At the evGW0 from r²SCAN level, KSbP₂S₆ (P2₁) shows an evGW0 direct band gap of 3.77 eV. In experiments on KSbP2S6 (P21), the band gap is 2.9 eV (powder, 295 K, UV-vis diffuse reflectance).
According to DFT-r2SCAN, CsCl-type osmium monosilicide has a ρ of 14.33 g/cm3, an energy relative to competing phases of 27 meV/atom, a cohesive energy (E_coh) of 6.74 eV per atom and a Fermi-level density of states of 0.13 per eV per atom. When it is measured, the density is 13.98 g/cm³ (CsCl type).
According to DFT-r2SCAN, a dilute S impurity in Ta₂V₃C₄ (C2/m) has a solution energy of S on the C site of 0.20 eV, a solution energy of S on the C site at saturation of 2.31 eV and a S_C defect relaxation volume ΔV_rel of 9.4 Å³.
According to DFT-r2SCAN, W₂Al (I4/mcm) has a cell volume per atom of 15.3 Å3/atom.
According to RPBE, the (102) face of GdNi₂Sn₂ (P4/nmm) (slab: large) has an energy of oxygen adsorption with the revised Perdew–Burke–Ernzerhof (RPBE) functional of -1.778 eV.
At the DFT-r2SCAN level, a neutral missing Nb atom in indium orthoniobate (P2/c) shows a change in total supercell magnetisation on introducing a vacancy of 1 μ_B.
According to DFT-r2SCAN, double perovskite strontium aluminum tantalate has an optical dielectric constant calculated with r2SCAN of 4.02.
At the DFT-PBEsol level, Zr₅Sn₃O (P6₃/mcm) shows an average surface energy of the equilibrium crystal shape of 1.629 J m-2, a surface area fraction of the dominant form on the equilibrium crystal shape of 37 %, a flatness of the equilibrium crystal shape of 1.15, an elongation of the equilibrium morphology of 1, a Wadell sphericity of the Wulff polyhedron of 0.97 and a 5 nm particle formation energy of -0.898 eV per atom.
At the DFT-r2SCAN level, Hf₄CoAg (F4̄3m) (remark: the magnetic order is undecided) shows a total magnetic moment per atom of 0.03 μB/atom.
According to DFT-r2SCAN, ordered In₀.₇₅Ga₁.₂₅O₃ (Ia3̄d) has a hole polaron level above the VBM of 2.33 eV and an energy gain upon hole self-trapping of 0.746 eV.
At the DFT-HSE06 level, Sr₂AuP (P2₁/m) shows a calculated band gap of 1.24 eV.
At the r²SCAN+rVV10 level, Ba₃Bi₂Te₂S₄ (R3̄m) shows a shear modulus μ of 21 GPa and a tensile modulus of 52 GPa.
At the DFT-r2SCAN level, the (310) face of HgZn₃₁O₁₆Se₁₆ (C2) shows a surface formation energy of 0.61 J m-2.
According to DFT-r2SCAN, Hf₇RuO₁₆ (P1) has a ρ of 9.97 g/cm3, an energy relative to competing phases of 77 meV/atom and a cohesive energy (E_coh) of 7.41 eV per atom.
According to DFT-r2SCAN, KCuO (Cmcm) has a ρ of 3.09 g/cm3, an energy relative to competing phases of 20 meV/atom and a cohesive energy (E_coh) of 3.59 eV per atom. Measurements on KCuO (KAgO type, I-4m2) find a density of 3.27 g/cm³ (directly measured density).
At the r²SCAN+rVV10 level, the (112̄2) face of Y₅Si₃ (P6₃/mcm) shows a workfunction of 3.29 eV. As measured, Y5Si3 (P63/mcm) has a work function of 3.5 eV.
According to r²SCAN+rVV10, a neutral missing N atom in Ca₂GaSnN (P2₁/m) (N-rich limit) has a formation enthalpy of 1.73 eV.
According to DFT-HSE06, gallium germanium telluride (R3̄m) has a cell volume per atom of 29.5 Å3/atom.
At the DFT-r2SCAN level, the (001) face of Sc₅SbTe₄ (I4/m) (remark: on (001), N next to Sc, H to Sb and Sc) shows a kinetic barrier to dissociation of surface-bound NH₃ with the r2SCAN meta-GGA of 1.67 eV, a kinetic barrier to dissociative adsorption of NH₃ gas with the r2SCAN meta-GGA of 0.63 eV and a TS energy for NH₃ bond scission calculated with the r2SCAN meta-GGA of 0.631 eV.
According to the study of a defect (r²SCAN, against HSE06's band edges), a N-for-O substitution in cuprite (dicopper oxide) has a defect formation energy at mid-gap under the most favorable growth conditions of 2.20 eV.
According to DFT-PBEsol, Sc₄Sb₃Se (Cmmm) has a shear modulus μ of 43 GPa and a tensile modulus of 108 GPa.
At the DFT-r2SCAN level, alpha-sodium trioxovanadate(V) shows a ρ of 2.92 g/cm3, an energy relative to competing phases of -45 meV/atom and a cohesive energy (E_coh) of 5.36 eV per atom. As measured, it has a density of 2.91 g/cm³ (α, monoclinic, single crystal, directly measured).
At the r²SCAN+rVV10 level, Bi₄SiSe₇ (P3̄m1) shows a total magnetic moment per atom of 0.00 μB/atom.
At the DFT-r2SCAN level, La₂Pd₃Au₄ (Cmcm) shows a calculated band gap of 0.00 eV.